Within DFT-r2SCAN, chalcopyrite CuInS2 in I-42d is found to have a cell volume per atom of 21.2 Å^3/atom. Measurements on it find a volume of 21.22 Å³/atom (diffraction).

Within DFT-HSE06, bismuth tetroxide in C2/c is found to have a cell volume per atom of 14.5 Å^3/atom. Experiment gives it a volume of 13.98 Å³/atom (diffraction).

Within DFT-PBEsol, InAl2BP4 in Amm2 is found to have a cell volume per atom of 19.2 Å^3/atom.

Within WC, CaZnAl in C2/m is found to have a cell volume per atom of 20.9 Å^3/atom.

Mn4C5 in I4/m was studied in DFT-r2SCAN, where its cell volume per atom equals 9.2 Å^3/atom.

Within r2SCAN+rVV10, beryllium sulphide in P-3m1 is found to have a cell volume per atom of 15.8 Å^3/atom.

PtCu in Pmma was studied in DFT-r2SCAN, where its cell volume per atom equals 13.4 Å^3/atom.

ZrV2 in I4/mmm was studied in DFT-PBEsol, where its cell volume per atom equals 16.0 Å^3/atom. In the lab, ZrV2 (Fd-3m) shows a volume of 17.15 Å³/atom (diffraction).

Within DFT-r2SCAN, Ag6SbAsO8 in P23 is found to have a cell volume per atom of 15.0 Å^3/atom.

Within DFT-HSE06, HfNbCSn in P-6m2 is found to have a cell volume per atom of 16.4 Å^3/atom.

Pd4PtAg4 in I4/mmm (+2% uniaxial strain along [001]) was studied in EAM (force field), where its cell volume per atom equals 15.6 Å^3/atom.

Within PET-OMAD-S (machine-learned potential), Ag8CuNi in Cmmm (-1.5% biaxial strain parallel to (001)) is found to have a cell volume per atom of 15.3 Å^3/atom.

B3PSb2 in P3m1 was studied in HISS+SOC, where its cell volume per atom equals 15.5 Å^3/atom.

Sc2HfIr2 in P-3m1 was studied in DFT (LDA), where its cell volume per atom equals 18.8 Å^3/atom.

ZrMoN2 in P312 was studied in r2SCAN-L, where its cell volume per atom equals 11.2 Å^3/atom.

CaMn2Sn2 in I4/mmm was studied in SCAN+rVV10, where its cell volume per atom equals 23.0 Å^3/atom.

Ba4BiTaO8 in Cmmm was studied in SevenNet-0+D3(BJ) (machine-learned potential), where its cell volume per atom equals 18.1 Å^3/atom.

Within DFT-PBEsol, silver gallium diselenide in P-4m2 is found to have a cell volume per atom of 24.3 Å^3/atom. Experimentally, AgGaSe2 (I-42d) has a volume of 24.42 Å³/atom (diffraction).

Within AM05, Sn2Bi2S5 in Cm is found to have a cell volume per atom of 26.2 Å^3/atom.

NaScO2 in R-3m (external pressure of 12 GPa) was studied in HISS, where its cell volume per atom equals 14.8 Å^3/atom.

Sc2SnO in R-3m was studied in DFT-r2SCAN, where its cell volume per atom equals 16.8 Å^3/atom.

Within PET-OMAD-S (machine-learned potential), LaCu4Ag2 in I4/mmm is found to have a cell volume per atom of 16.2 Å^3/atom.

Within DFT-PBEsol, BaWAs3 in C2/m is found to have a cell volume per atom of 27.9 Å^3/atom.

Within r2SCAN+SOC, PtAu2 in C2/m is found to have a cell volume per atom of 16.6 Å^3/atom.